Computed values

| compound | symmetry | case | method | remark | result | expt. |
|---|---|---|---|---|---|---|
| sinoite (disilicon dinitride oxide) | - | biaxial ε$_{∥}$ = +3%, (010) plane | DFT-r2SCAN | - | electron band mass 0.44 m₀ | - |
| ordered Hf$_{0.75}$Zr$_{0.25}$Se$_{2}$ | P2/m | - | rev-vdW-DF2 | doubtful: it includes the strain energy of another functional's geometry | ΔE vs. C2/m order -0.096 meV/atom | - |
| Mn$_{3}$CrO$_{8}$ | C2/m | uniaxially strained by +0.8% along [001] | DFT-PBE | - | lattice constant a 8.818 Å; b lattice parameter 5.763 Å; c 4.467 Å; volumetric mass density 5.045 g cm⁻³; mean nearest-neighbour distance 1.892 Å; distance from chromium to the closest atom in its first coordination shell 1.901 Å | - |
| delta-molybdenum mononitride | P6$_{3}$mc | uniaxially strained by -3% along [0001] | DFT-PBEsol | - | cell volume per atom 9.7 Å3/atom | unstrained MoN (P63mc): volume 10.01 Å³/atom (diffraction) |
| Al$_{2}$PtCo | P3m1 | - | EAM (force field) | doubtful: it relaxed to a cell whose proportions differ from the given one's by over 8% | K$_{0}$ 126 GPa | - |
| SnZrPb$_{2}$O$_{6}$ | Amm2 | biaxial ε$_{∥}$ = +2%, (001) plane | MACE-MPA-0 (machine-learned potential) | - | cell volume per atom 15.1 Å3/atom | - |
| ordered W$_{0.375}$Mo$_{0.625}$ | C2/m | - | DFT-r2SCAN | - | calculated band gap E$_{g}$ 0.00 eV | - |
| ScAlSi | P-6m2 | - | DFT-PBE | - | cell volume per atom 17.9 Å3/atom | - |
| Ni$_{4}$TaTi | F$\bar{4}$3m | - | DFT-PBE | - | mean density of states in a window of roughly ±0.2 eV centred on E$_{F}$ 1.344 states/eV per atom; near-E$_{F}$ spin polarization 19.34 %; maximum local spin moment 0.284 Bohr magnetons | - |
| antarcticite (CaH$_{12}$O$_{6}$Cl$_{2}$) | - | - | DFT (LDA) | - | directional harmonic mean hole mass ⟨1/m$_{h}$*⟩⁻¹ 1.722 m₀ | - |
| ordered In$_{0.5}$Al$_{0.5}$P$_{0.25}$Sb$_{0.75}$ | R3m | using the In$_{2}$Al$_{2}$AsSb$_{3}$ cell parameters | DFT-PBE | - | mean density of states in a window of roughly ±0.2 eV centred on E$_{F}$ 0.060 states/eV per atom | - |
| ordered ReSe₀.₇₅Te₁.₂₅ | Pm | - | rev-vdW-DF2 | - | cell volume per atom 24.0 Å3/atom | - |
| Sn$_{2}$Cu$_{3}$Ag$_{3}$ | Pmm2 | biaxial ε$_{∥}$ = +1.5%, (100) plane | DFT (LDA) | - | distance from copper to the furthest atom in its first coordination sphere 3.150 Å; out-of-plane strain normal to (100) -1.916 % | - |
| Bi$_{4}$AsO$_{4}$I | C2/m | - | MACE-MPA-0 (machine-learned potential) | - | formation energy from the elements -0.95 eV atom⁻¹ | - |
| Mg$_{3}$Sr$_{2}$As$_{2}$O$_{2}$ | I4/mmm | - | MACE-MPA-0 (machine-learned potential) | without LO-TO splitting | ω$_{max}$(Γ) 496 cm⁻¹ | - |
| ordered Ba$_{0.5}$Ca$_{0.5}$ZrO$_{3}$ | I$\bar{4}$2m | using the BaSrZr$_{2}$O$_{6}$ cell parameters | DFT-r2SCAN | - | electron band mass 0.90 m₀ | - |
| BaPO3 | P21/c | +1.5% uniaxial strain along [100] | DFT-PBE | - | directional harmonic mean hole mass ⟨1/m$_{h}$*⟩⁻¹ 3.323 m₀; ΔE vs. the undeformed cell 0.343 meV/atom; uniaxial tensile stress (negative in compression) 0.594 GPa | - |
| Ni$_{3}$PtGe$_{2}$Si$_{2}$ | Pm | biaxial ε$_{∥}$ = +0.75%, (001) plane | DFT-r2SCAN | - | mean density of states in a window of roughly ±0.2 eV centred on E$_{F}$ 0.281 states/eV per atom | - |
| Mg$_{2}$Ag$_{2}$CO | R3m | biaxial ε$_{∥}$ = +1.6%, (0001) plane | r2SCAN+D3(BJ) | - | mean density of states in a window of roughly ±0.2 eV centred on E$_{F}$ 0.329 states/eV per atom | - |
| SnSi2Ge3 | Imm2 | +0.5% uniaxial strain along [001] | SevenNet-0 (machine-learned potential) | - | cell volume per atom 24.1 Å3/atom | - |
| ordered SnS$_{0.5}$Se$_{0.5}$ | R$\bar{3}$m | - | DFT-PBEsol | - | energy difference ΔE with respect to the Pmm2 phase -10.35 meV/atom | - |
| ScH2 | Fm-3m | on the lattice of LuH2 | WC | - | mean density of states in a window of roughly ±0.2 eV centred on E$_{F}$ 0.276 states/eV per atom; ⟨v$_{F}$⟩ 5.004 10⁵ m/s | - |
| one-dimensional long-period superstructure PdCu3 | P4/mmm | at 3 GPa | vdW-DF-C09 | - | calculated band gap E$_{g}$ 0.00 eV | PdCu3 (Fm-3m) at ambient pressure: band gap 0 eV (a metal, no gap) |
| ordered HgSe$_{0.5}$Te$_{0.5}$ | R3m | uniaxially strained by +2% along [0001] | DFT-HSE06 | - | calculated band gap E$_{g}$ 0.00 eV | - |